Simulation summary

1. orthorhombic In₂Ga₂Se₃S in Fmm2, orthorhombic: HSE06 calculated band gap 0.3 eV
2. tetragonal LaCo₂B₂ in I4/mmm, tetragonal, +3% uniaxial strain along [001]: r²SCAN mean transverse strain -0.603 %
3. body-centered cubic columbium: LDA (VWN) density of states within about 0.2 eV of the Fermi level 1.573 states/eV per atom, mean Fermi velocity 5.469 10⁵ m/s
4. tetragonal AISe (AgInSe₂) in P4₂/m, tetragonal: SevenNet-0 (machine-learned potential) volume 40 Å³ per atom; vs experiment: AgInSe2 (I-42d): volume = 27.27 Å³/atom (diffraction)
5. orthorhombic Cu₂ZnHfS₄ in Pmn2₁, orthorhombic: BLYP electron effective mass 1.02 electron masses
6. tetragonal VTa₈ in I4/mmm, tetragonal, on the lattice of VMo8: GGA-PBEsol density of states within about 0.2 eV of the Fermi level 1.168 states/eV per atom, shear modulus (Hill average) 96.94 GPa, Young's modulus (Hill average) 264.7 GPa, elastic constant C11 452.9 GPa, elastic constant C12 268.2 GPa, elastic constant C13 262.9 GPa
7. tetragonal NbAlN in P4/nmm, tetragonal: MACE-MPA-0 (machine-learned potential) (remark: doubtful: the cell is unstable against strain in DFT) bulk modulus 208 GPa
8. cubic RuAgP in F4̄3m, cubic: GGA-PBEsol elastic constant C44 40.14 GPa, Poisson's ratio (Hill average) 0.383, longitudinal speed of sound in a polycrystal 5.322 km/s, transverse speed of sound in a polycrystal 2.321 km/s, elastic Debye temperature 315.7 K